Computed values

[DFT-r2SCAN] orthorhombic disilver sulfate in Fddd: mean atomic volume = 13.6 Å³ per atom [measured: volume 13.40 Å³/atom (diffraction)]
[DFT-PBEsol] YAu2P2 (yttrium gold phosphide) in I4/mmm: mean atomic volume = 18.2 Å³ per atom
[PBE+D3(BJ)] Cs3CuO (cesium copper oxide) in P6_3/mmc, uniaxial strain ε = -1% along [1-100]: mean atomic volume = 37.0 Å³ per atom
[DFT-PBE] TaTi3Si2Ge2 in Pmmm, (100) in-plane biaxial strain of -4.5%: mean atomic volume = 15.1 Å³ per atom